Computed values

[DFT (PBEsol)] Nb2MoO6 in P3: atomic volume = 11.2 Å3/atom
[r2SCAN meta-GGA] Ga3Sb4BN8 in P3m1: atomic volume = 14.9 Å3/atom
[BEEF-vdW] Cu3Ag2 in I4/mmm: atomic volume = 14.9 Å3/atom
[DFT (PBEsol)] PuGe3 in Pm-3m (remark: not the ground state): atomic volume = 18.3 Å3/atom
[r²SCAN+rVV10] FeMoV2 in Fm-3m: atomic volume = 12.8 Å3/atom
[MS2] Cu7Si2 in P-3m1, at 12 GPa: atomic volume = 10.9 Å3/atom
[OFR2] NiCe in Pm-3m: atomic volume = 18.9 Å3/atom
[DFT (PBEsol)] Pt2CoMo in P4/mmm: atomic volume = 13.8 Å3/atom
[r²SCAN+D3(BJ)] PtHf2S2Se4 in Cm, uniaxial strain ∥ [001]: -1%: atomic volume = 23.1 Å3/atom
[DFT (PBEsol)] Sn4Au4Sr3Ba in C2/m: atomic volume = 27.4 Å3/atom
[N12] Mg4SSe2Te in Fmm2: atomic volume = 26.3 Å3/atom
[DFT (PBEsol)] Hg2Sn4S3Te3 in Pm, under 3 GPa pressure: atomic volume = 27.0 Å3/atom
[HSE06 hybrid DFT] Ga2CdGeAs4 in I-42m: atomic volume = 24.1 Å3/atom
[DFT (PBEsol)] manganese tetraboride (MnB4) in Immm: atomic volume = 7.2 Å3/atom; vs measured: MnB4 (C2/m): volume 7.33 Å³/atom (diffraction)
[DFT (PBEsol)] Ta7Nb in P4/mmm: atomic volume = 17.7 Å3/atom
[DFT (PBEsol)] AlIn5P5Sb in P3m1, uniaxial strain ∥ [1-100]: -1%: atomic volume = 25.8 Å3/atom